MACE-MPA-0 (machine-learned potential) run on PbSeSnTe in #123, (001) in-plane biaxial strain of -3% finished: average volume per atom = 30.2 A^3/atom
WC run on ordered In0.5Al0.5N in #156 finished: average volume per atom = 12.9 A^3/atom
SevenNet-0 (machine-learned potential) run on FH2La in #191, +1.6% uniaxial strain parallel to [11-20] finished: average volume per atom = 17.8 A^3/atom
DFT-PBE run on HfO8Sn3 in #166 finished: average volume per atom = 15.6 A^3/atom
DFT (r2SCAN) run on CdMg2O8Zn5 in #8, (001) in-plane biaxial strain of -0.5% finished: average volume per atom = 12.3 A^3/atom
DFT-PBE run on GaAlO3 in Cm, +1.5% uniaxial strain along [100] finished: average volume per atom = 10.4 A^3/atom
MACE-MPA-0 (machine-learned potential) run on HfNbO4 in R-3m finished: average volume per atom = 10.8 A^3/atom
DFT (r2SCAN) run on hcp zinc metal finished: average volume per atom = 14.6 A^3/atom [measured: volume = 15.21 Å³/atom (diffraction)]
SevenNet-l3i5 (machine-learned potential) run on PbAl2TiO6 in P-3m1 finished: average volume per atom = 11.7 A^3/atom
DFT (r2SCAN) run on InSn in #67 finished: average volume per atom = 27.0 A^3/atom
DFT-PBE run on Ba2O6SbSc in #225 finished: average volume per atom = 14.2 A^3/atom
PET-OMAD-S (machine-learned potential) run on Al3O6Y in #146, +0.8% uniaxial strain parallel to [0001] finished: average volume per atom = 9.7 A^3/atom
DFT-PBE run on lead(II) zirconate (PbZrO3) in #99, (001) in-plane biaxial strain of -1.5% finished: average volume per atom = 14.9 A^3/atom [measured: unstrained PbZrO3 (Pbam): volume = 14.27 Å³/atom (100 K, diffraction)]
PET-MAD-S 1.6 (machine-learned potential) run on open-framework elemental silicon (Si24) finished: average volume per atom = 21.8 A^3/atom [measured: Si (Fd-3m): volume = 20.02 Å³/atom (298 K, diffraction)]
DFT (LDA) run on Ge2Se3Sn2Te in #123 finished: average volume per atom = 24.6 A^3/atom
DFT-PBE run on ordered Ti0.5Zr0.5Ge in #65, under 5 GPa finished: average volume per atom = 17.1 A^3/atom
DFT-PBEsol run on NaBi in P4/mmm finished: average volume per atom = 27.8 A^3/atom
DFT-PBEsol run on gamma-nickel, (111) in-plane biaxial strain of -1.5% finished: average volume per atom = 10.1 A^3/atom [measured: unstrained Ni (Fm-3m): volume = 10.94 Å³/atom (diffraction)]
PBE+U run on F5NiZn in #14 finished: average volume per atom = 12.2 A^3/atom
DFT-PBEsol run on germanium-III finished: average volume per atom = 20.4 A^3/atom [measured: volume = 20.45 Å³/atom (diffraction)]
PET-MAD-S 1.6 (machine-learned potential) run on ordered Sc0.5In0.5N in #12 finished: average volume per atom = 11.9 A^3/atom
DFT-PBE run on B3V17Y2 in #166 finished: average volume per atom = 14.6 A^3/atom
TPSS run on wurtzite InSb in P63mc, +2% biaxial strain in the (0001) plane finished: average volume per atom = 37.0 A^3/atom [measured: unstrained InSb (F-43m): volume = 34.12 Å³/atom (diffraction)]
PET-OMAD-S (machine-learned potential) run on GeSi5 in #156, (0001) in-plane biaxial strain of +1% finished: average volume per atom = 20.7 A^3/atom